Computed values

formula; space group; case; method; remark; result; measured
rock-salt CaSe; -; -; SCAN; -; hole mass (harmonic mean over directions) 0.427 m_e; -
Sr2OBr2; Cmmm; -; WC; -; electron effective mass 0.59 electron masses; -
ordered Mg0.5Hg0.5Se0.5Te0.5; R3m, No. 160; -; PBEsol; -; "lattice constant a 4.436 Å; lattice constant c 21.45 Å; density 5.879 g/cm³; mean distance to the nearest neighbour 2.677 Å"; -
WNbS3Se; P3m1, No. 156; under uniaxial strain of -1% in the [11-20] direction; GFN1-xTB (tight binding); -; "density of states within about 0.2 eV of the Fermi level 0.763 states/eV per atom; energy relative to the unstrained cell 0.724 meV/atom; uniaxial stress, positive in tension -1.476 GPa"; -
CrFePt2Ni4; Pmmm; -; PBEsol; -; magnetic moment 0.8 μB per atom; -
ScAl3N4; P3m1; -; PBEsol; -; hole mass (harmonic mean over directions) 1.333 m_e; -
Nb2TaCN2; P3m1, No. 156; +1.5% biaxial strain parallel to (0001); PBEsol; -; "lattice constant a 3.007 Å; lattice constant c 8.513 Å; density 10.13 g/cm³; mean distance to the nearest neighbour 2.228 Å; shortest distance from Nb to its first shell of neighbours 2.219 Å; longest distance from Nb to its first shell of neighbours 2.268 Å"; -
CuAl2Co5; P3m1, No. 156; -; PET-OMat-S (machine-learned potential); without LO-TO splitting; highest zone-center phonon 367 cm⁻¹; -
ordered Ba0.5Sr0.5HfO3; P4/mmm, No. 123; -; HSE06@PBE; -; computed smallest direct gap 5.713 eV; -
B2NP; R3m; -; PBE; -; "transverse speed of sound in a polycrystal 7.743 km/s; elastic Debye temperature 1224 K"; -
ordered CoGe0.5Si0.5; P21, No. 4; ε = +2.4% along [001], all other strain components zero; PET-MAD-S 1.6+D3(BJ) (machine-learned potential); -; lowest optical phonon at the zone centre (negative if imaginary) 116.7 cm⁻¹; -
BiCdS2Cl; Pnma, No. 62; -2% biaxial strain parallel to (100); PBEsol; -; "hole mass (harmonic mean over directions) 3.734 m_e; energy relative to the unstrained cell 4.068 meV/atom; mean in-plane stress, positive in tension -1.355 GPa"; -
CoPdGe2; P21; -2% biaxial strain in the (001) plane; PBEsol; -; "longest distance from Pd to its first shell of neighbours 3.014 Å; strain normal to the (001) plane 4.174 %"; -
Ti3Hf4N7; C2/m, No. 12; under uniaxial strain of +2% in the [010] direction; r²SCAN; -; "lattice constant a 13.62 Å; lattice constant b 3.179 Å; lattice constant c 7.611 Å; density 10.42 g/cm³; mean distance to the nearest neighbour 2.166 Å; shortest distance from Ti to its first shell of neighbours 2.153 Å"; -
InNaI4; -; isolated sheet; PBEsol; -; electron affinity 4.8 eV; -
Ag3NaS2; Fd-3m, No. 227; -; MACE-MPA-0 (machine-learned potential); -; formation energy -0.4 eV per atom; -
Ni4Fe3Mn; P2/m, No. 10; -; PBEsol; -; "lattice constant a 4.317 Å; lattice constant b 2.462 Å; lattice constant c 8.206 Å; density 8.823 g/cm³; mean distance to the nearest neighbour 2.461 Å; β of the conventional cell 99.29 °"; -
AlIn5P6; P-4m2, No. 115; -; PBEsol; without LO-TO splitting; highest zone-center phonon 405 cm⁻¹; -
ScGe2SbTe5; P3m1, No. 156; -; LDA; doubtful: the k-points may have missed a band edge, or a crossing of bands; electron effective mass 0.59 electron masses; -
spinel Sn3N4; -; -; MACE-MPA-0 (machine-learned potential); -; volume 13 Å³ per atom; -
2H-WSSe; P63mc; +1% biaxial strain in the (0001) plane; r²SCAN+D3(BJ); -; "energy relative to the unstrained cell 3.128 meV/atom; mean in-plane stress, positive in tension 2.655 GPa"; -
Cr2F5; C2/c; -; PBE; -; "shortest distance from Cr to its first shell of neighbours 1.922 Å; longest distance from Cr to its first shell of neighbours 1.988 Å"; -
GeNbCSn; Pmm2, No. 25; -; PET-OMat-S (machine-learned potential); doubtful: it relaxed to a cell whose proportions differ from the given one's by over 8%; volume 20 Å³ per atom; -
Al3V3N8; P-6; -; LDA; -; formation energy -1.1 eV per atom; -
AgSbS2; R3m, No. 160; -; r²SCAN; -; bulk modulus 62 GPa; -
ZrCoRbF7; Cmcm, No. 63; -; PBE+U; -; formation energy -3.4 eV per atom; -
B4NP3; Pmm2, No. 25; -; B3LYP; -; computed band gap 2.4 eV; -
SiO2; P6222; -; r²SCAN; -; static dielectric constant 4; SiO2 (amorphous, vitreous silica): static permittivity 3.75
MoCrMg2O8; Amm2, No. 38; ε = -2.25% along [100], all other strain components zero; PBEsol; -; "mean distance to the nearest neighbour 1.753 Å; shortest distance from O to its first shell of neighbours 1.614 Å; longest distance from O to its first shell of neighbours 1.792 Å"; -
rock-salt AgCl; Fm-3m; +2.4% biaxial strain in the (111) plane; r²SCAN; without LO-TO splitting; highest zone-center phonon 121 cm⁻¹; unstrained AgCl (Fm-3m): highest zone-centre phonon 119 cm⁻¹ (25 K, far-infrared reflection)
PbCdSeTe; P3m1, No. 156; -; PBEsol; -; hole mass (harmonic mean over directions) 0.415 m_e; -
chalcopyrite GaCuSe2; -; external pressure of 6 GPa; GLLB-SC; -; computed band gap 1.4 eV; GaCuSe2 (chalcopyrite, I-42d) at ambient pressure: band gap 1.7 eV (direct)